* rutile-type RuO2: DFT (LDA) atomic volume 10.1 A^3/atom [experimental value: volume = 10.45 Å³/atom (diffraction)]